Comparing methods with experiment: volume

NbBi2O6 (Pbca)
- calculated, CHGNet 0.3.0 (machine-learned potential): 14.5 Å³/atom
- calculated, PBEsol: 13.47 Å³/atom
- calculated, r²SCAN: 13.66 Å³/atom
- experiment: 13.63 Å³/atom (295 K, diffraction)

iridarsenite (IrAs2)
- calculated, LDA: 17.11 Å³/atom
- calculated, PBE0: 17.35 Å³/atom
- calculated, PBE: 18.04 Å³/atom
- experiment: 17.34 Å³/atom (diffraction)

C6H16Cl2N2 (P21/c)
- calculated, r²SCAN+D3(BJ)-ATM: 9.233 Å³/atom
- calculated, r²SCAN: 9.525 Å³/atom
- calculated, PBEsol: 9.366 Å³/atom
- experiment: 9.42 Å³/atom (296 K, diffraction)

C6H18O6OsP3S6 (C2/c)
- calculated, r²SCAN+rVV10: 11.86 Å³/atom
- experiment: 12.77 Å³/atom (298 K, diffraction)

Ba2Fe2OSe2F2 (I4/mmm)
- calculated, HSE06: 19.36 Å³/atom
- calculated, LDA: 17.73 Å³/atom
- calculated, r²SCAN: 19.09 Å³/atom
- experiment: 19.08 Å³/atom (293 K, diffraction)

Si2H6Se (P43212)
- calculated, r²SCAN+rVV10: 14.08 Å³/atom
- experiment: 14.95 Å³/atom (diffraction)

Dy2Pt7In16 (Cmmm)
- calculated, r²SCAN: 21.7 Å³/atom
- experiment: 21.27 Å³/atom (diffraction)

rock-salt LuTe (Fm-3m)
- calculated, revPBE: 27.93 Å³/atom
- calculated, PBE: 27.57 Å³/atom
- calculated, PBEsol: 26.34 Å³/atom
- experiment: 26.48 Å³/atom (diffraction)

Cs2In2(Te4O10)(TeO3)2 (P-1)
- calculated, HSE06: 18.91 Å³/atom
- calculated, PBE: 19.35 Å³/atom
- calculated, r²SCAN: 18.42 Å³/atom
- experiment: 17.95 Å³/atom (298 K, diffraction)

C17H22O5S (P1)
- calculated, rVV10: 8.841 Å³/atom
- calculated, PET-OMat-S+D3(BJ) (machine-learned potential): 9.095 Å³/atom
- calculated, r²SCAN+rVV10: 8.7 Å³/atom
- experiment: 9.11 Å³/atom (100 K, diffraction)

UPb (I41/amd)
- calculated, PBEsol: 25.48 Å³/atom
- calculated, r²SCAN: 26.92 Å³/atom
- calculated, LDA: 24.7 Å³/atom
- experiment: 27.57 Å³/atom (diffraction)

C9H9ClN4O (P-1)
- calculated, r²SCAN+rVV10: 9.55 Å³/atom
- experiment: 10.42 Å³/atom (293 K, diffraction)

C8H7IO (Cc)
- calculated, r²SCAN+rVV10: 11.14 Å³/atom
- experiment: 11.80 Å³/atom (173 K, diffraction)

CsEuAsS3 (P21/c)
- calculated, r²SCAN+rVV10: 27.72 Å³/atom
- experiment: 27.98 Å³/atom (100 K, diffraction)

BaZnSi (P63/mmc)
- calculated, HSE06: 27.16 Å³/atom
- calculated, PBEsol: 25.85 Å³/atom
- calculated, r²SCAN: 26.89 Å³/atom
- experiment: 26.90 Å³/atom (diffraction)

FeC6N2H6S2Cl2 (C2/c)
- calculated, r²SCAN+rVV10: 12.3 Å³/atom
- experiment: 12.97 Å³/atom (diffraction)